| formula | symmetry | experimental value | theory | E_f [eV atom⁻¹] |
|---|---|---|---|---|
| rhombohedral AuInSe2 | R-3m | - | DFT-HSE06 | -0.42 |
| tetragonal Sr2MnTiO6 | P4/mbm | - | DFT-r2SCAN | -3.03 |
| triclinic NbTeSeI2 | P-1 | - | r2SCAN+D4 | -0.57 |
| rhombohedral RhBO3 | R-3c | - | DFT-r2SCAN | -1.76 |
| orthorhombic Sc5As4Se | Immm | - | r2SCAN+rVV10 | -1.70 |
| NASICON NaTi2(PO4)3 | - | - | DFT-HSE06 | -2.70 |
| hexagonal BaPtO3 | P63/mmc | - | DFT-r2SCAN | -1.61 |
| trigonal Ti3Au4C2 | P-3m1 | - | DFT-r2SCAN | -0.61 |
| ScAlO3 perovskite | - | - | HSEsol | -3.54 |
| pyrite-type NiSe2 | Pa-3 | formation enthalpy = -109 kJ/mol (give or take 0.044, at 298 K) | DFT-r2SCAN | -0.33 |
| monoclinic PbV2O7 | P21 | - | r2SCAN+U | -1.91 |
| tetragonal Cs2ZnTe2 | P42/mcm | - | r2SCAN+rVV10 | -1.05 |
| tetragonal Y2Zn6Th2O6S7 | P-4m2 | - | DFT-r2SCAN | -2.33 |
| Ho3Er3Ta4B20 | P6/mmm | - | DFT (LDA) | -0.82 |
| BiInO4 | P2/c | - | DFT-r2SCAN | -1.30 |
| cubic Co3NiSi8 | Pm-3m | - | DFT (LDA) | -0.61 |
| monoclinic ordered Mg0.5Zn0.5Se2 | P21/c | - | DFT-r2SCAN | -0.71 |
| triclinic ordered W0.5Mo0.5O3 | P-1 | - | r2SCAN+rVV10 | -2.20 |
| Ni4Al4O4(AsO3)(AsO4)3 | P1 | - | r2SCAN+U | -2.01 |
| Hg2Cd2TeSe3 | C2 | - | r2SCAN+rVV10 | -0.43 |
| hexagonal NaHf4AlSb2N2 | P63/mmc | - | r2SCAN+rVV10 | -0.98 |
| orthorhombic Ru4Al2Si | Pnma | - | DFT-r2SCAN | -0.56 |
| hexagonal LaAg35 | P-6m2 | - | DFT-r2SCAN | 0.01 |
| rhombohedral Mn3In2Cl8 | R-3m | - | r2SCAN+rVV10 | -1.43 |